First-principles data

W (space group Pm-3n) was studied in PET-OMAD-S (machine-learned potential), where its volume equals 15.9 A^3/atom. In the lab, it shows a volume of 16.42 Å³/atom (diffraction).
The (11-20) face of NiRu (space group R-3m) (slab thickness = 6.5 Å) was studied in GGA-PBEsol, where its near-Fermi-level density of states (DOS, window half-width ≈ 0.2 eV) equals 1.750 states/eV per atom.
Within rev-vdW-DF2, a 2D sheet of WNbS4 (space group Pmma) (2 layers thick) is found to have a near-Fermi-level density of states (DOS, window half-width ≈ 0.2 eV) of 0.493 states/eV per atom.
Within HSE06@PBE, the (110) surface of zinc-blende GaAs (space group F-43m) (18.3 Å film) is found to have a calculated smallest direct gap of 1.196 eV. Measurements on bulk GaAs (F-43m) find a band gap of 1.35 eV (direct).
Al at the Ge position (Al_Ge) (9-fold site) in Pd6Ge2Si (space group P3) (sublattice concentration 1/6) was studied in GGA-PBE, where its near-Fermi-level density of states (DOS, window half-width ≈ 0.4 eV) equals 0.264 states/eV per atom.
Within GGA-PBEsol, a (111) film of PtIn2 (about 15 Å thick, with Sn for the outermost In) is found to have a ⟨d_NN⟩ of 2.749 Å, a vertical distance between the top and bottom atoms of 12.75 Å and a substituent–host NN distance in the slab of 2.742 Å.
Within revPBE, a sheet of 1T-TaS2 (space group P-3m1) (1 layer) is found to have an E_vac − E_F of 4.97 eV. As measured, TaS2 (P-3m1) has a work function of 5.2 eV.
Within PBE+D4+SOC, the (100) surface of AlSb (space group Cmcm) (8.2 Å film) (remark: doubtful) is found to have a near-Fermi-level density of states (DOS, window half-width ≈ 0.2 eV) of 0.503 states/eV per atom.
PdFe (space group R-3m) was studied in DFT-LDA, where its near-Fermi-level density of states (DOS, window half-width ≈ 0.2 eV) equals 0.856 states/eV per atom, its Fermi-surface average of v_F equals 3.888 10⁵ m/s, its DOS spin polarization near E_F equals -67.98 % and its maximum local spin moment equals 2.881 Bohr magnetons. In the lab, PdFe (CuAu (L1_0) type, ordered, P4/mmm) shows an ordered moment of 2.9 μB (for Fe, extrapolated to 0 K, neutron diffraction and magnetization).
Within GGA-PBEsol, AlGaInScO6 (space group R3) (remark: doubtful) is found to have a harmonic mean of the directional hole effective masses of 3.007 m₀.
Within SCAN, the (11-20) surface of ScInO3 (space group R3c) (8.0 Å film) is found to have an electron affinity of 3.88 eV.
Within RPBE, the (0001) face of NbC (space group P6_3/mmc) (slab thickness = 11.1 Å) is found to have an E_vac − E_F of 3.44 eV. In experiments on NbC (Fm-3m), the work function is 4.02 eV (298 K).
ordered Sn0.5Si0.5 (space group Imm2) was studied in r²SCAN (remark: doubtful: it includes the strain energy of another functional's geometry), where its formation energy equals 0.16 eV/atom.
MoTiSi2 (space group Pmn2_1) was studied in GGA-PBE, where its near-Fermi-level density of states (DOS, window half-width ≈ 0.2 eV) equals 0.464 states/eV per atom.
Within LAK, the (11-20) surface of KBiS2 (space group R-3m) (6.1 Å film) (remark: doubtful: it includes the strain energy of another functional's geometry) is found to have a surface energy per unit area of 0.60 J/m².
Within MS2, Ga at the Zn position (Ga_Zn) (next to 4 S) in ordered Mg0.25Zn0.75S0.75Se0.25 (space group R3m) (sublattice concentration 1/12) (remark: doubtful: the moment doesn't fit the electron count, so bands are partly filled on this k-mesh) is found to have a total spin moment m_s of the cell of 0.631 Bohr magnetons and a maximum local spin moment of 0.189 Bohr magnetons.
The (10-10) face of trigonal ZrLi2F6 (slab thickness = 12.9 Å) was studied in DFT-LDA (remark: doubtful: it includes the strain energy of another functional's geometry), where its surface energy per unit area equals 0.54 J/m².
Within RPBE, the (11-20) face of 4H-ZnS (slab thickness = 5.8 Å) is found to have an electron affinity of 3.02 eV. In the lab, ZnS (cubic, F-43m) shows an electron affinity of 3.9 eV (298 K).
Within r²SCAN, GaSr2SbO6 (space group I4/m) is found to have a unit-cell edge length a of 5.535 Å and a c-axis lattice parameter of 7.961 Å. As measured, it has a = 5.54, c = 7.9 Å (B-site ordered tetragonal double perovskite, 300 K, laboratory powder XRD).
Within GGA-PBE, Sb substituting for Sn in SnSi7 (space group P-43m) (1 in 4) is found to have a substitution energy of 0.38 eV.
Within r²SCAN, the (110) surface of Mo2CoS4 (space group C2/m) (9.2 Å film) is found to have a near-Fermi-level density of states (DOS, window half-width ≈ 0.2 eV) of 0.591 states/eV per atom.
3R-MoSSe (space group R3m) was studied in PET-OMAD-S+D3(BJ) (machine-learned potential), where its volume equals 17.3 A^3/atom.
Within PET-OMAD-S (machine-learned potential), Ge at the Al position (Ge_Al) (next to 6 Al, 2 Cu, 2 Mo and 2 Ta) in Al5CuMoTa (space group P4/mmm) (sublattice concentration 1/20) is found to have a substitution energy of 0.09 eV.
Cu2PBr (space group R3m) was studied in PET-MAD-S 1.6 (machine-learned potential), where its elastic constant C44 equals 19.15 GPa, its Poisson's ratio (Voigt–Reuss–Hill average) equals 0.386, its polycrystalline P-wave velocity equals 3.953 km/s, its polycrystalline transverse sound velocity equals 1.704 km/s and its elastic-constant Debye temperature T_D equals 212.9 K.
Pb at the Li position (Pb_Li) (3-fold site) in WHfLi2O6 (space group R3) (sublattice concentration 1/8) was studied in GGA-PBE, where its unit-cell edge length a equals 5.364 Å, its c-axis lattice parameter equals 13.91 Å, its mean dopant-site bond length (CN = 3) equals 2.364 Å and its lattice volume change on a per-atom basis equals 5.614 %.
Fe at the Co position (Fe_Co) in delafossite CoPdO2 (14.3% Fe doping) was studied in PW91, where its near-Fermi-level density of states (DOS, window half-width ≈ 0.4 eV) equals 0.387 states/eV per atom, its DOS spin polarization near E_F equals -28.04 % and its maximum local spin moment equals 1.014 Bohr magnetons.
Within GGA-PBEsol, the (11-20) face of AlIn2As2Sb (space group P3m1) (slab thickness = 8.6 Å) is found to have a calculated smallest direct gap of 1.031 eV.
ordered Cd0.5Hg0.5S0.5Te0.5 (space group R3m) was studied in GGA-PBEsol, where its compression modulus equals 48 GPa.
Within rSCAN, the (11-20) face of alpha-AlLiO2 (space group R-3m) (slab thickness = 8.4 Å) (remark: doubtful: it includes the strain energy of another functional's geometry) is found to have a surface energy per unit area of 2.31 J/m².
Within GGA-PBEsol, a neutral Ba vacancy in BaSrNiAsO6 (space group F-43m) (40-atom cell, from the pure elements) is found to have a formation energy of 8.84 eV.
Within revPBE, the (1 0 0) face of NbTiO4 (space group I-4m2) (slab thickness = 3.9 Å) is found to have a near-Fermi-level density of states (DOS, window half-width ≈ 0.2 eV) of 0.372 states/eV per atom and a maximum local spin moment of 0.001 Bohr magnetons.
diamond cubic Si was studied in Tersoff (force field), where its shear modulus (VRH average) equals 51.67 GPa, its Hill Young's modulus E_H equals 131.8 GPa, its elastic constant C11 equals 142.5 GPa, its elastic constant C12 equals 75.40 GPa, its elastic constant C44 equals 69.01 GPa and its Poisson's ratio (Voigt–Reuss–Hill average) equals 0.275. In the lab, it shows a shear modulus of 66.2 GPa, a Young's modulus of 161 GPa (polycrystal, polysilicon), a C11 of 165.8 GPa (cubic, 298 K), a C12 of 63 GPa (single crystal), a C44 of 79.6 GPa (single crystal, 298 K, adiabatic) and a Poisson's ratio of 0.23 (substrate).